Relaxed structures from a DFT study of interstitial C in HfO2 (P42/nmc)

They can include metastable forms and reference structures, such as a clean host or a free molecule. Learned potentials proposed many of the starting structures, and made any amorphous part.

A periodic cell (CHf20O40, charge -1, atomic moments summing to 0.7 μB), relaxed in r2SCAN with forces of up to 0.13 eV/Å left:
61
Lattice="3.5764 7.1528 -5.2019 3.5764 7.1528 5.2019 7.1528 -3.5764 -5.2019" pbc="T T T"
O 9.832 2.666 -8.056
O 8.034 4.408 -7.465
Hf 9.846 4.395 -6.516
Hf 6.248 4.52 -6.453
O 7.894 2.049 -5.704
O 5.657 2.703 -5.708
O 10.176 2.666 -5.487
O 9.896 6.153 -5.486
O 13.321 9.884 -5.469
O 6.164 6.321 -5.447
C 7.98 0.893 -5.003
O 7.963 4.463 -4.882
O 4.347 4.598 -4.886
O 8.106 7.969 -4.912
O 11.581 8.026 -4.944
Hf 4.483 2.736 -3.966
Hf 4.483 6.349 -3.872
Hf 11.673 6.254 -3.894
Hf 8.069 9.763 -3.917
Hf 11.649 9.795 -3.942
Hf 8.137 -0.846 -3.8
Hf 8.027 6.243 -3.84
Hf 8.146 2.742 -3.727
O 6.276 2.674 -3.004
O 9.867 9.672 -2.963
O 6.299 -0.931 -2.898
O 2.738 2.605 -2.859
O 6.244 6.152 -2.871
O 9.831 6.23 -2.906
O 9.942 2.693 -2.832
O 6.323 9.849 -2.834
O 11.698 7.874 -2.455
O 4.544 0.82 -2.288
O 8.093 0.899 -2.267
O 4.473 4.41 -2.314
O 8.069 4.407 -2.275
O 4.509 8.026 -2.283
O 7.993 7.961 -2.319
O 8.098 11.641 -2.337
Hf 2.756 0.912 -1.365
Hf 9.867 8.059 -1.436
Hf 6.305 0.791 -1.269
Hf 2.715 4.442 -1.345
Hf 6.252 4.432 -1.277
Hf 9.87 4.531 -1.259
Hf 6.335 11.669 -1.274
Hf 6.283 8.06 -1.171
O 6.255 2.606 -0.366
O 9.47 6.29 -0.371
O 2.769 2.648 -0.251
O 6.227 6.204 -0.282
O 6.222 9.909 -0.264
O 0.729 0.992 0.343
O 4.591 4.379 0.303
O 7.923 4.431 0.346
O 4.636 8.033 0.361
O 7.761 8.042 0.401
Hf 4.546 6.195 1.272
Hf 8.069 6.257 1.29
O 6.294 6.257 2.37
O 4.497 8.105 2.955
